DFT results

At the PBEsol level, Ag2HgSiSSe3 (space group Cm) shows a bulk modulus of 50 GPa.
According to r2SCAN, IrW (space group Cmmm) has a calculated band gap of 0.00 eV.
According to PBEsol+DMFT, Co3ZnY2 (space group R-3m) has a largest lasting moment of a d shell in the paramagnet of 0.386 μB, a largest instantaneous moment of a d shell of 1.469 μB and a mass enhancement of the quasiparticles of 1.613.
According to HSE06+D3, sulfurous anhydride (space group P2_12_12_1) ([001]–[010] shear strain: +4.5%) has a mean distance to the nearest neighbour of 1.423 Å, a shortest distance from S to its first shell of neighbours of 1.422 Å and a longest distance from S to its first shell of neighbours of 1.425 Å.
At the PBEsol level, MoTiSi (space group Fmmm) (in the ZrMoSi lattice) shows a density of states within about 0.2 eV of the Fermi level of 0.985 states/eV per atom, a Drude plasma energy (mean over directions) of 3.429 eV and a resistivity times mean free path, ρλ (mean over directions) of 12.68 10⁻¹⁶ Ω m².
According to HSE06, Y2Sc2SeS3 (space group Pm) has a volume of 20.1 Å³ per atom.
At the PET-OMat-S (machine-learned potential) level, HfSbBi (space group P4/nmm) shows a highest zone-centre vibration of the computed cell of 166.8 cm⁻¹.
At the PBEsol level, ZnNaSeH (space group R-3m) (+0.75% (11-20) biaxial strain) shows an energy relative to the unstrained cell of 0.411 meV/atom and a mean in-plane stress, positive in tension of 0.484 GPa.
Measurements on Al3Ga2N5 (alloy, P63mc) find a band gap of 5.0 eV (film, 10 K, band-edge photoluminescence peak). At the evGW0@r2SCAN level, Al3Ga2N5 (space group R3m) ((0001) in-plane biaxial strain of -3.6%, no out-of-plane cell relaxation) shows a calculated smallest direct gap of 5.041 eV.
At the vdW-DF3-opt2 level, Be2SSe (space group P-4m2) (+1% biaxial strain in the (100) plane) shows an energy relative to the unstrained cell of 1.648 meV/atom and a mean in-plane stress, positive in tension of 1.925 GPa.
At the vdW-DF level, Tl2AlGaS4 (space group I-42m) shows a formation energy of -0.90 eV per atom.
According to EAM (force field), Al2CuNi (space group I-4m2) (remark: doubtful: it relaxed to a cell whose proportions differ from the given one's by over 8%) has a bulk modulus of 87 GPa.
At the PBEsol level, Ge2BiSbTe5 (space group Cm) (remark: without LO-TO splitting) shows a highest zone-center phonon frequency of 162 cm⁻¹.
At the r2SCAN level, Zn2Li2Ca3P4 (space group P-3m1) shows a density of 3.072 g/cm³, a mean distance to the nearest neighbour of 2.581 Å, a lattice constant a of 4.128 Å, a lattice constant c of 14.23 Å and a mean distance from the Li site to its 3 nearest neighbours of 2.384 Å.
At the r2SCANh level, In2Ga4P3Sb3 (space group P3m1) shows a calculated band gap of 0.44 eV.
According to HSE06, MnMo2Ti (space group F-43m) has a bulk modulus of 237 GPa.
At the PBEsol level, Al3Ga5N7Sb (space group P3m1) shows a formation energy of -0.68 eV per atom.
At the HSE03 level, InRuSc2 (space group P4/mmm) (at p = 1 GPa) shows a lowest optical phonon at the zone centre (negative if imaginary) of 117.7 cm⁻¹.
At the SOGGA level, LiInS2 (space group P3m1) shows an elastic constant C33 of 84.92 GPa, an elastic constant C44 of 4.13 GPa and a Poisson's ratio (Hill average) of 0.375.
According to PBEsol, Ir4As4Te3Se (space group R3) (remark: doubtful) has a mean electron effective mass of 0.69 electron masses.
At the r2SCAN level, Ba2CuAl7 (space group P-4m2) shows a density of 3.810 g/cm³, a mean distance to the nearest neighbour of 2.833 Å, a lattice constant a of 4.523 Å, a lattice constant c of 11.23 Å and a mean distance from the Cu site to its 4 nearest neighbours of 2.627 Å.
According to r2SCAN+SOC, Zr4N4At3Br (space group Fmm2) (remark: doubtful: it includes the strain energy of another functional's geometry) has a formation energy of -1.58 eV per atom.
Measurements on SrBrI (Pnma) find an optical gap of 5.7 eV (78 K). According to rVV10, SrBrI (space group C2/m) has a calculated band gap of 3.57 eV.
According to HSE06, Cu2BaO2 (space group I4_1/amd) (at p = 9 GPa) has a calculated smallest direct gap of 2.770 eV.
Experiment gives unstrained Ti (P63/mmc) a volume of 17.66 Å³/atom (diffraction). At the MEAM (force field) level, alpha-titanium (uniaxially strained by -1.6% along [1-100]) shows a volume of 17.5 Å³ per atom.
At the r2SCAN level, Zr5TiO6 (space group P-6) shows a density of 6.681 g/cm³, a mean distance to the nearest neighbour of 2.167 Å, a lattice constant a of 5.237 Å, a lattice constant c of 6.279 Å, a mean distance from Ti to its 3 nearest neighbours of 2.194 Å and a mean distance from Zr to its 3 nearest neighbours of 2.201 Å.
At the MACE-MPA-0 (machine-learned potential) level, dihafnium sulfide (space group P6_3/mmc) (-1.5% (0001) biaxial strain) shows an energy relative to the unstrained cell of 9.356 meV/atom and a mean in-plane stress, positive in tension of -5.152 GPa.
At the PBEsol level, SnGe (space group P-6m2) (uniaxially strained by -1.5% along [0001]) shows a density of states within about 0.2 eV of the Fermi level of 0.050 states/eV per atom, an energy relative to the unstrained cell of 2.255 meV/atom and a uniaxial stress, positive in tension of -1.702 GPa.
In experiments on unstrained Zn2BeSe3 (alloy, F-43m), the refractive index is 2.4187 (ellipsometry in the visible). At the PBEsol level, Zn2BeSe3 (space group Imm2) (in the BeZn2S3 lattice) shows a lowest optical phonon at the zone centre (negative if imaginary) of 53.40 cm⁻¹, a mean electronic relative permittivity of 6.963 and a long-wavelength refractive index (mean over directions) of 2.639.
According to r2SCAN, Al3ZnZr2 (space group R-3m) has a lowest optical phonon at the zone centre (negative if imaginary) of 130.4 cm⁻¹.
At the LAK level, WTiCN (space group Pmn2_1) (remark: doubtful: it includes the strain energy of another functional's geometry) shows a formation energy of -0.63 eV per atom.
According to PET-OMAD-S (machine-learned potential), CaPtSiN (space group P4/nmm) has a shear modulus (Hill average) of 60.04 GPa, a Young's modulus (Hill average) of 155.5 GPa, an elastic constant C11 of 171.7 GPa, an elastic constant C12 of 106.1 GPa, an elastic constant C13 of 85.18 GPa and an elastic constant C33 of 249.6 GPa.